Ca2ScNbO6 (space group P4/mmm) by B3LYP → calculated band gap 2.97 eV
monoclinic PbNiCl$_4$ (space group C2/m, No. 12), (100) biaxial strain, ε = -1.5% by rev-vdW-DF2 → net moment 0.33 μB per atom
monoclinic Sc$_3$Ga$_2$AlN$_6$ (space group Cm, No. 8), under 4 GPa by HSEsol → calculated band gap 3.24 eV
YAlO3 (space group P3m1) by DFT (PBEsol) → hole mass (harmonic mean over directions) 1.285 m_e, shear modulus (Hill average) 37.03 GPa, Young's modulus (Hill average) 98.89 GPa, elastic constant C11 265.4 GPa, elastic constant C12 131.4 GPa
cubic Ba$_2$ZrTiO$_6$ (space group Fm$\bar{3}$m, No. 225) by r2SCAN0 → calculated band gap 5.01 eV [experimental value: Ba2ZrTiO6 (alloy, Pm-3m): band gap = 3.3 eV (diffuse reflectance)]
Ce3SnO8 (space group C2/m) by DFT (PBEsol) → mean distance from the Sn site to its 8 nearest neighbours 2.243 Å
monoclinic SiGeP$_2$O (space group P2$_1$, No. 4), (010) biaxial strain, ε = +1% by SevenNet-l3i5+D3(BJ) (machine-learned potential) → volume 16.8 Å³ per atom
monoclinic NaBiSn$_2$O$_6$ (space group C2/m, No. 12) by DFT (PBE) → hole mass (harmonic mean over directions) 3.229 m_e
alpha-molybdic anhydride by SCAN (remark: doubtful: it includes the strain energy of another functional's geometry) → energy relative to the Cmcm structure -21.10 meV/atom
trigonal ordered In$_{0.5}$Ga$_{0.5}$P (space group P3m1, No. 156) by GFN1-xTB (tight binding) → bulk modulus 71 GPa
trigonal Sc$_2$Ge$_2$Te$_5$ (space group P$\bar{3}$m1, No. 164), (0001) biaxial strain, ε = -0.75% by rev-vdW-DF2 → strain normal to the (0001) plane 0.510 %
orthorhombic PdNi$_2$ (space group Immm, No. 71), (010) biaxial strain, ε = -1% by DFT (PBEsol) → longest distance from Pd to its first shell of neighbours 2.579 Å, strain normal to the (010) plane 1.395 %
CaPb3I8, sheet, +1.5% biaxial strain in its plane by DFT (PBE) → mean distance to the nearest neighbour 3.225 Å, height between the outermost atoms 3.663 Å, shortest distance from Pb to its first shell of neighbours 3.283 Å, longest distance from Pb to its first shell of neighbours 3.285 Å
alpha-elemental iron, (001) biaxial strain, ε = +2% by PET-OMat-S (machine-learned potential) → volume 11.7 Å³ per atom [experimental value: unstrained Fe (Im-3m): volume = 11.78 Å³/atom (298 K, diffraction)]
hexagonal WReS$_2$Se$_2$ (space group P$\bar{6}$m2, No. 187), (0001) biaxial strain, ε = +2.25% by r2SCAN+D3(BJ) → lattice constant a 3.260 Å, lattice constant c 12.57 Å, density 8.495 g/cm³, mean distance to the nearest neighbour 2.469 Å, shortest distance from W to its first shell of neighbours 2.427 Å, longest distance from W to its first shell of neighbours 2.427 Å
orthorhombic RbAuSe (space group Cmcm, No. 63), (001) biaxial strain, ε = +3% by r2SCAN meta-GGA → energy relative to the unstrained cell 4.989 meV/atom, mean in-plane stress, positive in tension 0.763 GPa
hexagonal stannous selenide (space group P6$_3$/mmc, No. 194) by DFT (PBE) → mean Fermi velocity 5.845 10⁵ m/s
tetragonal CaSnO$_2$ (space group P4mm, No. 99) by r2SCAN+rVV10 → energy of formation -2.19 eV per atom
cubic perovskite SrNbO$_3$ by WC → volume 13.1 Å³ per atom [experimental value: SrNbO3 (Pnma): volume = 13.07 Å³/atom (diffraction)]
cubic Zr$_6$NiZn (space group Pm$\bar{3}$, No. 200), +1.6% strain applied along the [111] axis by DFT (PBE) → volume 20.2 Å³ per atom
trigonal Al$_3$SbAs$_2$ (space group P3m1, No. 156) by B3PW91 → calculated band gap 1.88 eV
hexagonal ordered Sc$_{0.5}$Al$_{0.5}$N (space group P$\bar{6}$m2, No. 187), shear strain of +3% between the [1$\bar{1}$00] and [0001] directions by MACE-MPA-0 (machine-learned potential) → energy relative to the unstrained cell 4.796 meV/atom, shear stress 4.377 GPa
orthorhombic SiWO$_5$ (space group Pmmm, No. 47), under 8 GPa by DFT (PBEsol) → volume 11.2 Å³ per atom
MoFe (space group Cmme) by DFT-LDA → net moment 1.04 μB per atom